Calculated properties

Formula & Symmetry & System & Method & Remark & Formation energy per atom [eV atom⁻¹] & lab value \\
\hline
Al1 O6 Pb1 Sc1 Sn1 & R3 & - & SevenNet-0 (machine-learned potential) & - & -2.3 & - \\
pyrite-type PdAs$_{2}$ & - & - & DFT-r2SCAN & - & -0.4 & - \\
GeCN2O & Cc & - & DFT-r2SCAN & doubtful: it includes the strain energy of another functional's geometry & -0.2 & - \\
Al5GaN6 & P31m & - & SevenNet-l3i5+D3(BJ) (machine-learned potential) & - & -1.4 & - \\
orthorhombic CuSn$_{4}$ & Ccce & - & PET-MAD-S 1.6 (machine-learned potential) & doubtful & 0.1 & - \\
monoclinic HfTi$_{2}$ & C2/m & - & r2SCAN+D3(BJ)-ATM+SOC & doubtful: it includes the strain energy of another functional's geometry & 0.0 & - \\
In$_{5}$GaSe$_{6}$ & - & sheet & PET-MAD-S 1.6 (machine-learned potential) & - & -0.7 & - \\
monoclinic ordered W$_{0.25}$Mo$_{0.75}$Se$_{0.25}$S$_{1.25}$Te$_{0.5}$ & Pm & - & DFT (LDA) & doubtful: it includes the strain energy of another functional's geometry & -0.8 & - \\
A15 Nb$_{3}$Al & - & - & PET-OMat-S (machine-learned potential) & - & -0.2 & formation enthalpy = -77 kJ/mol (powder, 298 K, Knudsen effusion vapour pressure) \\
orthorhombic ordered In$_{0.4}$Al$_{0.6}$P$_{0.2}$As$_{0.8}$ & Imm2 & - & DFT-PBEsol & - & -0.3 & - \\
trigonal Si$_{3}$As$_{4}$ & P31c & - & DFT-PBE & doubtful: it includes the strain energy of another functional's geometry & 0.1 & - \\
hexagonal NbSe$_{2}$ & P6$_{3}$/mmc & - & PBE+D3(BJ) & - & -0.9 & - \\